Simulation summary

AgCu4NiSn2 [R3m], at 2 GPa by WC → V/N 14.2 Å³/atom
ZnO [F-43m] by PBE → V/N 12.3 Å³/atom [measured: ZnO (P63mc): volume = 11.90 Å³/atom (298 K, diffraction)]
HoMn$_2$CSb [Cmcm] by PBE → V/N 16.2 Å³/atom
Zr2WMo3N6 [P3m1] by PET-OMat-S (machine-learned potential) → V/N 10.8 Å³/atom
ordered Hf$_{0.5}$Ti$_{0.5}$O$_2$ [P2$_1$], -1.5% biaxial strain in the (001) plane by PBEsol → V/N 10.2 Å³/atom
In5GaSb6 [C2/m] by r2SCAN → V/N 27.5 Å³/atom
BiSb3S2Te4 [R3m], -2.4% biaxial strain in the (001) plane by PBE+D3(BJ) → V/N 28.4 Å³/atom
ScZn$_5$ [P6/mmm] by PBE → V/N 16.3 Å³/atom
hcp La [P63/mmc] by PBE → V/N 37.7 Å³/atom [measured: La (Fm-3m): volume = 37.30 Å³/atom (diffraction)]
HfPtSe2Te2 [P2/m], at 3 GPa by r2SCAN → V/N 24.4 Å³/atom
LiGaGe-type lithium zinc antimonide, at 6 GPa by r2SCAN → V/N 18.4 Å³/atom
β-PdCu, at 6 GPa by revPBE → V/N 13.5 Å³/atom [measured: PdCu (Pm-3m) at ambient pressure: volume = 13.34 Å³/atom (diffraction)]
lutetium(III) oxide [P-3m1] by PBEsol+D3 → V/N 12.4 Å³/atom [measured: Lu2O3 (I213): volume = 13.94 Å³/atom (diffraction)]
Ca2LaRuO6 [R-3] by PBE → V/N 14.3 Å³/atom
caesium [Im-3m], -2.4% uniaxial strain along [001] by PET-OMAD-S (machine-learned potential) → V/N 110.8 Å³/atom [measured: unstrained Cs (Im-3m): volume = 110.45 Å³/atom (5 K, diffraction)]
NbV$_3$O$_8$ [Cmmm] by CHGNet 0.3.0 (machine-learned potential) → V/N 10.9 Å³/atom
Rb$_2$TeCl$_3$Br$_3$ [R3m] by PBEsol → V/N 31.9 Å³/atom
Au$_5$Ag [P2/m], -1.2% biaxial strain in the (001) plane by PET-OMAD-S (machine-learned potential) → V/N 16.7 Å³/atom
alpha-magnesium metal, -2.4% biaxial strain in the (11-20) plane by PBE+D3 → V/N 21.4 Å³/atom [measured: unstrained Mg (P63/mmc): volume = 23.24 Å³/atom (diffraction)]
Co$_2$PdNi [P2$_1$/m] by PBEsol → V/N 11.6 Å³/atom
ordered W$_{0.5}$Mo$_{0.5}$O$_3$ [P4/n] by PET-OMat-S (machine-learned potential) → V/N 14.1 Å³/atom
vacancy-ordered double perovskite cesium hexachlorostannate(IV) [Fm-3m] by SevenNet-0 (machine-learned potential) → V/N 34.7 Å³/atom [measured: volume = 30.97 Å³/atom (diffraction)]
EuGa$_2$S$_2$Se$_2$ [Pm], -1.5% biaxial strain in the (001) plane by PBE → V/N 24.7 Å³/atom
YScAl2O6 [P21/c] by PBE → V/N 11.5 Å³/atom